{"formula": "Zn4S2SeTe", "sg": "Pm", "case": "under -2.4% of biaxial strain in the (001) plane ({10-10} on the underlying hexagonal axes)", "xc": "DFT (PBEsol)", "theoretical widest DOS gap near the Fermi level E_F [eV]": 0.558, "theoretical HOMO-LUMO gap [eV]": 0.558}
{"formula": "SrGaSiH", "sg": "P3m1", "case": "Ge substituting for Ga, 1 in 9", "xc": "HSE06 hybrid DFT", "theoretical widest DOS gap near the Fermi level E_F [eV]": 0.756, "theoretical HOMO-LUMO gap [eV]": 0.000}
{"formula": "stannite CuZn₂InS₄", "case": "Cd replacing Zn, 6.25% Cd doping", "xc": "HSE06 hybrid DFT", "theoretical widest DOS gap near the Fermi level E_F [eV]": 2.019, "theoretical HOMO-LUMO gap [eV]": 2.019}
{"formula": "Ca₂RuAgO₆", "sg": "R3, rhombohedral", "case": "K replacing Ca (site 1 of 2), 1 out of 14", "xc": "HSE06 hybrid DFT", "theoretical widest DOS gap near the Fermi level E_F [eV]": 0.757, "total spin magnetic moment of the cell [μ_B]": 6, "largest atomic spin magnetic moment [μ_B]": 1.641}
{"formula": "Ge₁₁Si", "sg": "C2, monoclinic", "xc": "HSE06 hybrid DFT", "theoretical widest DOS gap near the Fermi level E_F [eV]": 0.786, "theoretical HOMO-LUMO gap [eV]": 0.786}
{"formula": "YSc₂N₃", "sg": "Pmmn, orthorhombic", "case": "Al replacing Sc (site 1 of 2), 1 out of 8", "xc": "HSE06 hybrid DFT", "theoretical widest DOS gap near the Fermi level E_F [eV]": 1.085, "theoretical HOMO-LUMO gap [eV]": 1.085}
{"formula": "MoO3", "sg": "Pnna", "case": "N substituting for O (next to 1 Mo), 1 in 24", "xc": "HSE06 hybrid DFT", "theoretical widest DOS gap near the Fermi level E_F [eV]": 1.696, "theoretical HOMO-LUMO gap [eV]": 1.696, "total spin magnetic moment of the cell [μ_B]": 1, "largest atomic spin magnetic moment [μ_B]": 0.601, "expt.": "undoped MoO3 (Pnma): band gap = 2.9 eV"}
{"formula": "Bi₂Ge₃O₉", "sg": "P6₃/m, hexagonal", "case": "Si replacing Bi, 1 out of 4", "xc": "HSE06+D3(BJ)", "theoretical widest DOS gap near the Fermi level E_F [eV]": 2.850, "theoretical HOMO-LUMO gap [eV]": 2.850, "total spin magnetic moment of the cell [μ_B]": 1, "largest atomic spin magnetic moment [μ_B]": 0.336}
{"formula": "CaSnBr4", "sg": "C2/m", "case": "neutral Ca interstitial, 36-atom cell", "xc": "rVV10", "theoretical widest DOS gap near the Fermi level E_F [eV]": 1.572, "theoretical HOMO-LUMO gap [eV]": 0.801}
{"formula": "Rb₂Ag₂ZrSe₂Te₂", "sg": "C2, monoclinic", "xc": "DFT (PBEsol)", "theoretical widest DOS gap near the Fermi level E_F [eV]": 1.580, "theoretical HOMO-LUMO gap [eV]": 1.580}
{"formula": "Cd3ZnTe4", "sg": "Pm", "case": "neutral Cd-on-Zn antisite, 32-atom cell", "xc": "r²SCAN+D3(BJ)", "theoretical widest DOS gap near the Fermi level E_F [eV]": 1.276, "theoretical HOMO-LUMO gap [eV]": 1.276}
{"formula": "Y2CN2O2", "sg": "P-3m1", "xc": "vdW-DF3-opt1", "theoretical widest DOS gap near the Fermi level E_F [eV]": 3.813, "theoretical HOMO-LUMO gap [eV]": 3.813}
{"formula": "Mg₃In₂O₆", "sg": "R3m, rhombohedral", "case": "Pb replacing In (5-fold site), 1 out of 6", "xc": "TASK", "remark": "doubtful: the cells may differ in a second way, such as a distortion that only some of them made, so their differences needn't come from the stated change", "theoretical widest DOS gap near the Fermi level E_F [eV]": 1.858}
{"formula": "ordered Mg₀.₂₅Zn₀.₇₅O", "sg": "C2/m, monoclinic", "xc": "HSE06 hybrid DFT", "theoretical widest DOS gap near the Fermi level E_F [eV]": 3.152, "theoretical HOMO-LUMO gap [eV]": 3.152, "expt.": "Mg0.25Zn0.75O (alloy, wurtzite, P63mc): band gap = 3.8 eV (film, 300 K, optical absorption)"}
{"formula": "Be₂Zn₃S₃Se₂", "sg": "R3m, rhombohedral", "xc": "optB88-vdW", "theoretical widest DOS gap near the Fermi level E_F [eV]": 1.984, "theoretical HOMO-LUMO gap [eV]": 1.984}
{"formula": "SrBi₂O₆", "sg": "P3̄1m, trigonal", "case": "Ru replacing Bi, 25% Ru doping", "xc": "DD-RSH-CAM", "theoretical widest DOS gap near the Fermi level E_F [eV]": 3.535, "theoretical HOMO-LUMO gap [eV]": 3.535, "total spin magnetic moment of the cell [μ_B]": 3, "largest atomic spin magnetic moment [μ_B]": 2.026, "expt.": "undoped SrBi2O6 (P-31m): optical gap = 2.0 eV (diffuse reflectance)"}
{"formula": "Pb₂ScTaO₆", "sg": "Pmm2, orthorhombic", "case": "Cl replacing O (site 3 of 5), 8.33% Cl doping", "xc": "DFT-LDA", "theoretical widest DOS gap near the Fermi level E_F [eV]": 2.438, "theoretical HOMO-LUMO gap [eV]": 0.000}
{"formula": "Cd₄Zn₃Te₇", "sg": "Imm2, orthorhombic", "case": "Hg replacing Cd (site 4 of 4), 1 out of 8", "xc": "DD-r²SCANH", "theoretical widest DOS gap near the Fermi level E_F [eV]": 1.598, "theoretical HOMO-LUMO gap [eV]": 1.598}
{"formula": "HfSnSSe₃", "sg": "P3m1, trigonal", "xc": "rev-vdW-DF2", "theoretical widest DOS gap near the Fermi level E_F [eV]": 0.240, "theoretical HOMO-LUMO gap [eV]": 0.240}
{"formula": "ScCu₄Ga₃O₈", "sg": "P2/m, monoclinic", "case": "neutral Cu self-interstitial, 32-atom host supercell", "xc": "HSE06 hybrid DFT", "theoretical widest DOS gap near the Fermi level E_F [eV]": 1.857, "theoretical HOMO-LUMO gap [eV]": 0.000}
{"formula": "ordered W₀.₅Mo₀.₅SSe", "sg": "Pmm2, orthorhombic", "xc": "HSE06 hybrid DFT", "theoretical widest DOS gap near the Fermi level E_F [eV]": 1.043, "theoretical HOMO-LUMO gap [eV]": 1.043, "expt.": "W0.5Mo0.5SSe (alloy, P63/mmc): optical gap = 1.74 eV (nanostructure, UV-Vis absorbance)"}
{"formula": "Cd2Sn2PSb3", "sg": "C2", "case": "In substituting for Sn, 1 in 8", "xc": "HSE06 hybrid DFT", "theoretical widest DOS gap near the Fermi level E_F [eV]": 0.279, "theoretical HOMO-LUMO gap [eV]": 0.000}
{"formula": "Sn2HfSiO6", "sg": "R3", "case": "neutral Hf-on-Si antisite, 40-atom cell", "xc": "evGW0@r²SCAN", "theoretical widest DOS gap near the Fermi level E_F [eV]": 3.589, "theoretical HOMO-LUMO gap [eV]": 3.589}
{"formula": "ordered Mg₀.₅Zn₀.₅S₀.₆₂₅Se₀.₃₇₅", "sg": "P3m1, trigonal", "case": "neutral vacancy on the Se sublattice (site 3 of 3), 48-atom host supercell", "xc": "HSE06 hybrid DFT", "theoretical widest DOS gap near the Fermi level E_F [eV]": 2.325, "theoretical HOMO-LUMO gap [eV]": 2.325}
{"formula": "Ag4HgGe2S7", "sg": "Cc", "xc": "r²SCAN+rVV10", "theoretical widest DOS gap near the Fermi level E_F [eV]": 0.897, "theoretical HOMO-LUMO gap [eV]": 0.897}
{"formula": "ordered Mg₀.₅Cd₀.₅S₀.₅Te₀.₅", "sg": "I2₁2₁2₁, orthorhombic", "case": "neutral vacancy on the S sublattice, 32-atom host supercell", "xc": "DFT (PBEsol)", "theoretical widest DOS gap near the Fermi level E_F [eV]": 1.168, "theoretical HOMO-LUMO gap [eV]": 1.168}
{"formula": "ordered Mg₀.₈₇₅Zn₀.₁₂₅O", "sg": "P4/mmm, tetragonal", "xc": "HSE03", "theoretical widest DOS gap near the Fermi level E_F [eV]": 4.552, "theoretical HOMO-LUMO gap [eV]": 4.552}
{"formula": "Mg₂C₃", "sg": "C2/m, monoclinic", "case": "Zn replacing Mg, 1 out of 24", "xc": "HSE06 hybrid DFT", "theoretical widest DOS gap near the Fermi level E_F [eV]": 2.381, "theoretical HOMO-LUMO gap [eV]": 2.381}
{"formula": "Cs₂LiIrBr₆", "sg": "P3̄m1, trigonal", "case": "Se replacing Br, 1 out of 18", "xc": "DD-RSH-CAM", "theoretical widest DOS gap near the Fermi level E_F [eV]": 3.027, "theoretical HOMO-LUMO gap [eV]": 3.027, "total spin magnetic moment of the cell [μ_B]": 1, "largest atomic spin magnetic moment [μ_B]": 0.505}
{"formula": "Ga₂Se₂Te", "sg": "I4₁md, tetragonal", "case": "Cd replacing Ga, 1 out of 12", "xc": "HSE06 hybrid DFT", "theoretical widest DOS gap near the Fermi level E_F [eV]": 2.365, "theoretical HOMO-LUMO gap [eV]": 0.000}
{"formula": "CdCl₂", "case": "neutral vacancy on the Cl sublattice in a sheet, 36-atom host supercell", "xc": "r2SCAN meta-GGA", "theoretical widest DOS gap near the Fermi level E_F [eV]": 2.721, "theoretical HOMO-LUMO gap [eV]": 0.802}
{"formula": "MgVO₂", "sg": "I4₁/amd, tetragonal", "case": "Na replacing Mg, 1 out of 8", "xc": "r2SCAN meta-GGA", "theoretical widest DOS gap near the Fermi level E_F [eV]": 1.193, "theoretical HOMO-LUMO gap [eV]": 0.000}